Simulation summary

When Ir2 Ni1 W1 (I4/mmm) is calculated with SevenNet-0 (machine-learned potential), the volume is 14.0 Å³ per atom. We ran HSE06+D3 on C2 N2 (Pbca) (at 3 GPa) and found that its volume is 13.8 Å³ per atom. When Ag5 Sr1 (F-43m) is calculated with PBEsol+D3, the volume is 19.6 Å³ per atom. In the lab, Ag5 Sr1 (P6/mmm) shows a volume of 21.29 Å³/atom (diffraction). When CaPb2SnTe4 (P4/mmm) is calculated with DFT-PBEsol, the volume is 32.5 Å³ per atom. When Fe3Al (Fm-3m) (+2.4% biaxial strain in the (111) plane) is calculated with DFT-HSE06, the volume is 13.0 Å³ per atom. When Ni3 Pd1 Zn8 (Pm-3m) is calculated with MS-PBEl, the volume is 15.3 Å³ per atom. When Zn2SnTe4 (P-42m) is calculated with OFR2, the volume is 31.0 Å³ per atom. We ran DFT-r2SCAN on Cl1 I3 Mg1 Rb2 (Immm) and found that its volume is 38.9 Å³ per atom. When Li2CrOBr5 (Cm) is calculated with DFT-HSE06, the volume is 28.3 Å³ per atom. When La2ZnTiO6 (R-3) is calculated with DFT-PBEsol, the volume is 12.1 Å³ per atom. In the lab, La2ZnTiO6 (P21/c) shows a volume of 12.33 Å³/atom (diffraction). We ran DFT-r2SCAN on Si1 V5 (Cmmm) (at 1.5 GPa) and found that its volume is 12.9 Å³ per atom. We ran GFN1-xTB (tight binding) on beta-Si3N4 (P63/m) (+2% uniaxial strain along [0001]) and found that its volume is 11.4 Å³ per atom. Experimentally, unstrained Si3N4 (P63/m) has a volume of 10.39 Å³/atom (200 K, diffraction). When B1 InN (-1.6% biaxial strain in the (110) plane) is calculated with optB88-vdW, the volume is 13.0 Å³ per atom. Experimentally, unstrained InN (P63mc) has a volume of 15.39 Å³/atom (diffraction). When Ge1 Zn3 Zr2 (Pmm2) is calculated with DFT-HSE06, the volume is 17.1 Å³ per atom. We ran DFT (LDA) on Cu2 In1 Pt1 (I4/mmm) and found that its volume is 14.0 Å³ per atom. We ran DFT-PBEsol on Hg1 Pb4 S1 Te4 (R3m) and found that its volume is 40.1 Å³ per atom.